Calculated properties

formula & space group & theory & volume [Å3/atom] & lab value \\
\hline
Ta$_3$W$_4$GeSi$_{13}$ & I4mm, No. 107 & r²SCAN+rVV10 & 13.9 & - \\
LiInGaGeAs & R3m & r²SCAN+rVV10 & 21.5 & - \\
SrPrIO$_6$ & P$\bar{3}$1c, No. 163 & r²SCAN0 & 15.5 & - \\
AlHf$_6$N$_4$ & P6$_3$/mmc, No. 194 & r2SCAN meta-GGA & 14.1 & - \\
Re$_2$C & P6$_3$/mmc, No. 194 & r2SCAN meta-GGA & 11.5 & - \\
BaFe$_3$PtSb$_{12}$ & R$\bar{3}$, No. 148 & r2SCAN meta-GGA & 23.2 & - \\
Si31C33 & P-43m & r2SCAN meta-GGA & 10.2 & - \\
Ga3Al5O12 & R3 & HSE06 hybrid DFT & 8.9 & - \\
Ni$_9$In$_7$Ga$_2$ & P6/mmm, No. 191 & r2SCAN meta-GGA & 16.4 & - \\
ZnN$_4$H$_8$Cl$_2$ & C2/m, No. 12 & r²SCAN+rVV10 & 9.2 & volume = 9.44 Å³/atom (diffraction) \\
RuN$_3$Cl$_2$ & P$\bar{1}$, No. 2 & r²SCAN+rVV10 & 18.1 & - \\
Mo$_4$TcSi$_3$ & I4/mcm, No. 140 & r2SCAN meta-GGA & 14.0 & - \\